First-principles data

ordered Ba0.5Sr0.5Al4 in #65, uniaxial [100] strain of -1.6% by PBE (remark: without LO-TO splitting) → highest zone-center phonon 351 cm⁻¹
La2CoIn8 in P4/mmm by r2SCAN → volume 24.8 Å³ per atom
Nb2LiKSe4 in #164, under uniaxial strain of +3% in the [11-20] direction, other dimensions fixed by SevenNet-0 (machine-learned potential) → energy relative to the unstrained cell 6.891 meV/atom, uniaxial stress, positive in tension 3.511 GPa
GaInAg2Te4 in #40, (001)-plane biaxial strain: +1% by PBE → longest distance from Te to its first shell of neighbours 3.000 Å, strain normal to the (001) plane -1.356 %
alpha-Ga2O3 in R-3c by HSE06@PBE → calculated band gap 4.39 eV; vs experiment: band gap = 5.1 eV (α, corundum)
ordered MgS0.5Te0.5 in #123 by HSE06@PBE → calculated smallest direct gap 2.048 eV
Al2In4B2Sb3As5 in #38 by HSE06 → calculated smallest direct gap 0.477 eV
Ta2Nb4C3 in C2/m, C2/m order with 44% unlike pairs by r2SCAN → density of states within about 0.2 eV of the Fermi level 0.265 states/eV per atom
CdTeMoO6 in P-421m, -1% biaxial strain in the (001) plane by PBE+D3(BJ) → strain normal to the (001) plane 0.768 %
Ta2Si3C2Ge3 in #160 by PBE → density of states within about 0.2 eV of the Fermi level 0.524 states/eV per atom
VW3Ta2C6 in #8 by PBEsol → volume 10.4 Å³ per atom
BiMn3O8 in #166 by PBEsol → largest spin moment on one atom 2.746 μB
Al2FeCrGe2 in #115, (100)-plane biaxial strain: +3% by PBEsol → density of states within about 0.2 eV of the Fermi level 0.489 states/eV per atom, spin polarisation near the Fermi level -37.34 %, largest spin moment on one atom 1.858 μB, energy relative to the unstrained cell 19.19 meV/atom, mean in-plane stress, positive in tension 6.790 GPa
CuCoPtNi in Pmmm by r2SCAN → calculated band gap 0.00 eV
Mn5In3O14 in P31m by PBE+U → lattice constant a 9.386 Å, lattice constant c 4.042 Å
BaSrZr2O6 in Fm-3m by PET-OMat-S (machine-learned potential) → energy relative to the Amm2 order 3.366 meV/atom
Cd3Tl in R-3m by MACE-MPA-0 (machine-learned potential) → bulk modulus 27 GPa
GeSnS2 in Pma2 by mBJ → hole mass (harmonic mean over directions) 0.364 m_e
InN in F-43m by PET-OMat-S (machine-learned potential) (remark: without LO-TO splitting) → highest zone-center phonon 434 cm⁻¹; vs experiment: InN (F-43m): highest zone-centre phonon = 457 cm⁻¹ (film, Raman scattering)
hexagonal BN, uniaxial [1-100] strain of +3% by GFN1-xTB (tight binding) → energy relative to the unstrained cell 19.19 meV/atom, uniaxial stress, positive in tension 22.09 GPa
GaHF2 in #123 by PBE → density 3.539 g/cm³, mean distance to the nearest neighbour 1.814 Å, lattice constant a 3.895 Å, lattice constant c 3.363 Å, mean distance from the Ga site to its 6 nearest neighbours 1.859 Å
InAl2Sb3 in P3m1, at 3 GPa by PBEsol → hole mass (harmonic mean over directions) 0.146 m_e
In3GaSe3S in P3m1, at 4 GPa by r2SCAN+rVV10 → calculated band gap 1.08 eV
Al2PdSi2 in #164 by PET-OMat-S (machine-learned potential) → elastic constant C44 43.49 GPa, Poisson's ratio (Hill average) 0.348, longitudinal speed of sound in a polycrystal 5.563 km/s, transverse speed of sound in a polycrystal 2.683 km/s, elastic Debye temperature 346.7 K
PbBaTeSe in #160, uniaxial [0001] strain of +1% by PET-OMAD-S (machine-learned potential) → volume 34.8 Å³ per atom
InSc3O6 in #7 by LDA → electron effective mass 0.61 electron masses
rocksalt ZrN, (001)-plane biaxial strain: -0.75% by r2SCAN → density of states within about 0.2 eV of the Fermi level 0.320 states/eV per atom, mean Fermi velocity 10.51 10⁵ m/s, energy relative to the unstrained cell 2.829 meV/atom, mean in-plane stress, positive in tension -4.910 GPa
GaB5P3As3 in P3m1 by PET-OMat-S (machine-learned potential) → lowest optical phonon at the zone centre (negative if imaginary) 59.53 cm⁻¹
Ba2TiVS6 in P-3m1, +1.5% biaxial strain in the (11-20) plane by LDA → lattice constant a 6.633 Å, lattice constant c 5.589 Å, density 4.467 g/cm³, mean distance to the nearest neighbour 2.534 Å, shortest distance from Ti to its first shell of neighbours 2.392 Å, longest distance from Ti to its first shell of neighbours 2.403 Å
CdZnLi2P2 in #115, uniaxial [100] strain of -1% by CHGNet 0.3.0 (machine-learned potential) → energy relative to the unstrained cell 0.148 meV/atom, uniaxial stress, positive in tension -0.274 GPa
Sn2Cu3Ni3 in #6, at p = 10 GPa by PBEsol → density of states within about 0.2 eV of the Fermi level 0.447 states/eV per atom
ZrSe2, sheet, on the lattice of SnSe2 by PBE → ionization energy 5.92 eV